First-principles data

At the r2SCAN+rVV10 level, monoclinic mercury cadmium telluride HgCd2Te3 [Cc] shows a square root of the a-axis mean-square displacement of Hg at 298 K of 0.193 Å, a b-axis RMS displacement of Hg at 298 K of 0.195 Å, an rms displacement of Hg along c at 298 K of 0.194 Å, a square root of the a-axis mean-square displacement of Cd at 298 K of 0.164 Å, a b-axis RMS displacement of Cd at 298 K of 0.162 Å and an rms displacement of Cd along c at 298 K of 0.164 Å.
At the r2SCAN+rVV10 with HSE06 band edges level, the Pm-3m CsPbF3(100)/I-42d CdSiAs2(110) heterointerface (remark: this method missed its lab check) shows a CBO (CsPbF3 relative to CdSiAs2) of 0.06 eV.
According to r2SCAN+rVV10 with HSE06 band edges, the Nb_Ti defect in monoclinic titanium tin oxide TiSnO3 [P21/m] has a classical barrier for nonradiative hole capture in charge state 0 of 0.72 eV and a free-to-bound emission peak (radiative hole capture, initial q = 0) of 1.54 eV.
At the r²SCAN level, monoclinic Ru-Ir compound Ru2Ir3 [C2/c] shows an EFG Vzz (Ru) of 0.65 ×10²¹ V/m², a Ru-site field-gradient asymmetry parameter of 0.15, a size of the Ru NMR quadrupolar coupling CQ of 7.25 MHz and a position of the highest-frequency peak in the ruthenium NQR spectrum of 2.16 MHz.
According to r²SCAN, monoclinic Zr-Ru-Ga compound Zr2Ru4Ga3 [C2/m] has a C44 of 21.3 GPa and a C25 of -3.6 GPa.
At the r²SCAN level, orthorhombic BCl14Zr6 [Cmce] shows an electron effective mass mn* (density of states) of 13 mₑ, a conduction band effective density of states Nc at 300 K of 1.2e+21 per cm³, an energy separation to the next conduction band of the same spin of 0.00 eV, a hole effective mass of 3.8 mₑ, a density of states effective mass of holes of 4.6 mₑ and a Nv at 300 K of 2.5e+20 per cm³.
At the r2SCAN+U level, hexagonal europium copper antimonide EuCuSb [P63/mmc] shows a Curie–Weiss temperature of -11 K. In the lab, it shows a Curie-Weiss temperature of 4 K (along c, from the magnetic susceptibility, on a single crystal).
At the r2SCAN with HSE06 band edges level, Ba on La's site in Ba2LaTaO6 [C2/m] shows an acceptor level (0/-) above Ev of 0.97 eV and an acceptor level (0/-) below Ec of 4.12 eV.